L10 PtCo, under uniaxial strain of +1.2% in the [110] direction | BLYP | density of states within about 0.2 eV of the Fermi energy 1.120 states/eV per atom | avg. Fermi velocity vF 3.841 10⁵ m/s | spin polarization ratio near the Fermi energy -65.69 % | maximum spin magnetic moment on a single atom 1.948 μ_B [experiment: PtCo (P4/mmm): ordered moment = 1.7 μB (for Co, on a powder)]
BaRh2Ge2 [I4/mmm], on the lattice of BaAg2Ge2 | HSE06 | density of states within about 0.2 eV of the Fermi energy 0.710 states/eV per atom